DFT results

1. Li₂NiMnO₄ (lithium nickel manganese oxide) (C2/m): r2SCAN+U ρ_calc 4.62 g/cc, decomposition energy (negative if stable) 25 meV/atom
2. SrCa₇Pd₂ intermetallic (C2/m): r2SCAN solar absorption efficiency of a flat surface 30 %, −ε1/ε2 at 633 nm 1.63, reflectance R at λ = 633 nm 74 %, visible light transmission (VLT) at 10 nm film thickness 60 %, reflectance contrast between polarisations at 633 nm 9 points, imaginary part of the interband dielectric function averaged over 800–2500 nm 35.9
3. RbCaIrH6 (P3m1): evGW0 from PBE lowest direct quasiparticle bandgap at the evGW₀ level 5.67 eV
4. Sr₃YS₄ (strontium yttrium sulfide) (R-3m): r2SCAN volume 25.5 Å3/atom
5. LaAu₅ intermetallic (F-43m): r2SCAN room-temperature resistivity 71.5 μΩ cm
6. Y₂PdCd intermetallic (Fm-3m), wavelength: 633, thickness: 10: PBEsol, from the optical spectrum plasma frequency ωp of the free electrons 4.45 eV
7. Pd₉HgTlPb intermetallic (I4mm): r2SCAN energy width of the hyperbolic regime 0.00 eV, chroma in the L*a*b* color space 3, lightness in CIE L*a*b* colour space 81, a* value 3, CIELAB b* 2, smallest eigenvalue of the plasma frequency tensor 3.39 eV
8. PtGeS (Pca2₁), temperature: 300: r2SCAN LTC in the direction of easiest heat flow at 300 K from the phonon Boltzmann equation at the r2SCAN level 25.97 W/mK, isotopically pure average lattice thermal conductivity at 300 K (r2SCAN, BTE) 23.65 W/mK, four-phonon scattering fraction for heat-carrying modes at 300 K from the Boltzmann transport equation with r2SCAN 3 %, phonon mean free path at 50% cumulative lattice thermal conductivity at 300 K (BTE, r2SCAN) 142.0 nm
9. TlPbOF (Pmn21): r2SCAN+rVV10 ρ_calc 8.74 g/cc, E_coh 3.85 eV atom⁻¹
10. Ba₂ThPoO₆ (P2₁/c): r2SCAN effective mass of electrons 0.74 m_0
11. CeRhGeN (P4/nmm): r2SCAN formation energy -1.17 eV atom⁻¹
12. Cs₃BiBr₆ (cesium bismuth bromide) (P4₂/m): r2SCAN, of the electrons alone double refraction 0.003, n 1.843
13. NaAlMo2O8 (P-3m1): r2SCAN ε(0) 8.0
14. SrPd2Ge2 (I4/mmm): r2SCAN ρ_calc 7.44 g/cc, E_coh 4.28 eV atom⁻¹, N(EF) 0.533 per eV per atom
15. CuSe2Cl (P21/c): HSE06 calculated Eg 1.55 eV; vs measured: band gap 1.45 eV
16. PtSc₆Br₁₀ (platinum scandium bromide) (P-1), start: r²SCAN: GW (G0W0 from r2SCAN) calculated Eg 1.48 eV
17. SrGeTeO6 (P312): a calculation of effective masses (r2SCAN on HSE06's structure, without spin-orbit coupling) average hole effective mass 8.13 m_0, DOS effective mass of electrons mde 0.48 m_0, lightest principal electron mass 0.43 m_0, effective electron mass mn* in the direction of largest mass 0.65 m_0, energy separation to the next conduction band at the CBM 2.92 eV, valence-band DOS effective mass 19.17 m_0
18. HoIn₃Te₄ (holmium indium telluride) (R-3m): r2SCAN (remark: 4f levels left out) calculated Eg 0.00 eV
19. K4PdAuH8 (C2/m): r2SCAN+rVV10 formation energy -0.26 eV atom⁻¹
20. KBa₂H₂I₃ (I4mm): HSE06 calculated Eg 4.07 eV
21. NaAuF₄ (sodium gold fluoride) (P4/mcc): r2SCAN (remark: without LO-TO splitting) ω_max(Γ) 599 cm^-1
22. LuReC₂ (lutetium rhenium carbide) (P6₃/mmc): r2SCAN calculated Eg 0.00 eV
23. NaLiBi₂Te₄ (sodium lithium bismuth telluride) (R-3m): HSE06 calculated direct band gap 1.71 eV
24. GaHfF₇ (gallium hafnium fluoride) (Cmme): r2SCAN magnetization M 0.00 μB/atom
25. Pr₂O₂Se (Amm2): r2SCAN, of the electrons alone, at long wavelengths n 2.258, double refraction 0.161
26. NaZrMnH₆ (sodium zirconium manganese hydride) (P6₃mc): r2SCAN formation energy -0.31 eV atom⁻¹
27. VB4 (Immm): r2SCAN magnetization M 0.00 μB/atom
28. KPtAs (potassium platinum arsenide) (P2₁3): r2SCAN+rVV10 magnetization M 0.00 μB/atom
29. xenotime-type LuAsO₄: r2SCAN+rVV10 formation energy -2.64 eV atom⁻¹
30. CaSnP₂Se₆ (P2₁): HSE06 calculated Eg 2.43 eV
31. RbTaPdAs₂ (rubidium tantalum palladium arsenide) (P3m1): r2SCAN+rVV10 volume 25.1 Å3/atom
32. Si2O3F2 (Cc): r2SCAN+rVV10 magnetization M 0.00 μB/atom